DFT results

GGA-PBE gives SnHfSr$_3$O$_7$ (I4mm) an effective mass of electrons of 0.44 mₑ.
GGA-PBEsol predicts that Ni$_{12}$PdFe$_2$Mn (R-3m) has an average volume per atom of 10.9 Å^3/atom.
GGA-PBE predicts that wurtzite ZnS has a static dielectric constant of 9.2. In experiments on ZnS (sphalerite, F-43m), the static permittivity is 8.3 (mineral).
r²SCAN predicts that ZrSnO$_3$ (R3m) ((0001) in-plane biaxial strain of +1%) has an average volume per atom of 14.8 Å^3/atom.
GGA-PBEsol gives Zn$_6$MgO$_7$ (C2/m) (+2.4% [010] uniaxial strain) an effective mass of electrons of 0.20 mₑ.
r2SCAN+D3(BJ) predicts that a sheet of Sn2Pb2P2IBr (remark: doubtful) has an electron affinity (EA) of 4.18 eV.
rSCAN predicts that LiZnP (F-43m) has a bulk modulus B of 71 GPa.
rev-vdW-DF2 predicts that MoWS$_4$ (Pm) ((001) in-plane biaxial strain of +1.5%) has a calculated lowest direct band-gap energy E$_{dir}$ of 1.536 eV. As measured, unstrained MoWS4 (alloy, P63/mmc) has a smallest direct gap of 1.92 eV (80 K, reflectance).
GGA-PBEsol predicts that BaGa2H2 (P-3m1) has a near-Fermi-level density of states (DOS, window half-width ≈ 0.2 eV) of 0.052 states/eV per atom.
GGA-PBE gives ZrSi$_4$Ge$_5$ (I-4m2) a density of 4.030 g/cm3, an average distance from each atom to its closest neighbor of 2.451 Å, a unit-cell edge length a of 3.976 Å, a c of 29.55 Å and an average distance from the Zr site to its 4 nearest neighbors of 2.681 Å.
SCAN predicts that rammelsbergite (NiAs$_2$) has a near-Fermi-level density of states (DOS, window half-width ≈ 0.2 eV) of 0.359 states/eV per atom.
PET-OMAD-S+D3(BJ) (machine-learned potential) gives AsPTe$_3$ (C2/m) an average volume per atom of 24.5 Å^3/atom.
rev-vdW-DF2 gives MoSnS$_4$ (P-6m2) ((0001) in-plane biaxial strain of +1.2%) a total energy per atom referenced to zero strain of 3.826 meV per atom and a mean in-plane normal stress in the tension-positive convention of 2.580 GPa.
SevenNet-l3i5 (machine-learned potential) predicts that zinc-blende GaN (F-43m) has a formation energy of -0.51 eV per atom. Measurements on GaN (P63mc) find a formation enthalpy of -160 kJ/mol, or -0.81 eV/atom (298 K, thermochemical tables).
GGA-PBEsol gives Ni3Fe (Pmmn) a formation energy of -0.06 eV per atom.
GGA-PBE gives PtPdGeSi (Pm) a DOS at the Fermi level of 0.297 states/eV per atom.
PBE+D3(BJ) predicts that SnTa$_2$S$_6$ (C2/m) has a near-Fermi-level density of states (DOS, window half-width ≈ 0.2 eV) of 0.219 states/eV per atom.
r²SCAN predicts that L10 PtNi has a magnetic moment per atom of 0.65 μB/atom. Measurements on Ni0.5Pt0.5 (alloy, Fm-3m) find a saturation moment per atom of 0.22 μB (average moment per atom).
PBE+U gives PbPtGd$_4$ (F-43m) a unit-cell edge length a of 14.06 Å.
MACE-MPA-0 (machine-learned potential) predicts that Cu2ScAlO4 (P-3m1) (remark: without LO-TO splitting) has a highest Γ-point phonon frequency of 727 cm^-1.
GGA-PBE predicts that Tl$_3$In$_3$LuMg (P-4m2) ((001) in-plane biaxial strain of +0.5%) has a near-Fermi-level density of states (DOS, window half-width ≈ 0.2 eV) of 0.527 states/eV per atom, a total energy per atom referenced to zero strain of 0.304 meV per atom and a mean in-plane normal stress in the tension-positive convention of 0.244 GPa.
GGA-PBE gives TaRu2Al (P4/mmm) (+0.75% uniaxial strain along [100]) an average volume per atom of 14.9 Å^3/atom.
GGA-PBEsol gives WSiC$_2$ (P3m1) a formation energy of 0.24 eV per atom.
r²SCAN gives Ge$_3$As$_4$ (P31c) an average volume per atom of 25.1 Å^3/atom.